{"compound": "PdSrO3", "space_group": "P63mc", "method": "PBEsol", "bulk modulus B [GPa]": 70}
{"compound": "potassium tetrafluoroaurate", "space_group": "I4/mcm", "method": "LDA", "atomic volume [Å³/atom]": 15, "experiment": "volume 17.01 Å³/atom (diffraction)"}
{"compound": "Au2RuCo", "space_group": "I-4m2", "system": "fixed RuRhAu2 cell", "method": "PBEsol+DMFT", "maximum long-time d-shell magnetic moment in the paramagnetic phase [μB]": 1.665, "largest instantaneous d-shell moment m_inst [μB]": 1.915, "quasiparticle mass renormalisation": 3.857}
{"compound": "IrTiSb", "space_group": "F-43m", "system": "fixed TiIrBi cell", "method": "DSH", "computed energy gap [eV]": 1.6, "experiment": "unstrained IrTiSb (F-43m): optical gap 2.4 eV (diffuse reflectance)"}
{"compound": "CaO3", "space_group": "Aea2", "system": "+0.5% biaxial strain in the (001) plane", "method": "HSE06", "computed energy gap [eV]": 4.7}
{"compound": "WZnSrBaO6", "space_group": "F-43m", "method": "r2SCAN0+SOC", "computed lowest direct band-gap energy E_dir [eV]": 5.726, "experiment": "WZnSrBaO6 (Fm-3m): band gap 3.5 eV (powder, 295 K, diffuse reflectance)"}
{"compound": "CrTiN", "space_group": "P4/nmm", "method": "r2SCAN+rVV10", "D(E) averaged from about 0.4 eV below to about 0.4 eV above EF [states/eV per atom]": 0.515}
{"compound": "Zn3BaO4", "space_group": "Cmmm", "method": "optB86b-vdW", "remark": "doubtful: the gap is so narrow that the bands may be inverted", "mh* (harmonic average over directions) [m_e]": 0.835}
{"compound": "Au8SeF6", "space_group": "R-3", "system": "on the lattice of Au8SF6", "method": "r2SCAN+D3(BJ)-ATM", "D(E) averaged from about 0.4 eV below to about 0.4 eV above EF [states/eV per atom]": 0.154}
{"compound": "L12 Pt3Ti", "method": "PET-OMat-S (machine-learned potential)", "atomic volume [Å³/atom]": 15, "experiment": "volume 14.80 Å³/atom (diffraction)"}
{"compound": "AlGaInYN4", "space_group": "Pm", "method": "PBEsol", "atomic volume [Å³/atom]": 13}
{"compound": "Pd3Mg2Sb", "space_group": "P-3m1", "system": "+2.4% isotropic strain within the (0001) plane", "method": "HSEsol", "atomic volume [Å³/atom]": 17}
{"compound": "In2TiY2", "space_group": "Immm", "method": "SevenNet-l3i5 (machine-learned potential)", "Voigt–Reuss–Hill shear modulus [GPa]": 18.96, "Young's modulus E in the Hill approximation [GPa]": 51.67, "Poisson's ratio νH in the Hill approximation": 0.363, "aggregate compressional wave velocity VP [km s⁻¹]": 3.905, "speed of sound (shear waves, polycrystal) [km s⁻¹]": 1.812, "elastic Debye temperature θD [K]": 204.6}
{"compound": "FePdOTe", "space_group": "P4/nmm", "method": "PBEsol+SOC", "magnetic moment [μ_B/atom]": 0.8}
{"compound": "MoNa3O3F3", "space_group": "R3", "system": "-4.5% biaxial strain in (0001), no Poisson relaxation", "method": "r2SCAN", "static dielectric constant κ": 5}
{"compound": "PbAlRe", "space_group": "I4mm", "method": "WC", "E_form [eV/atom]": 0.4}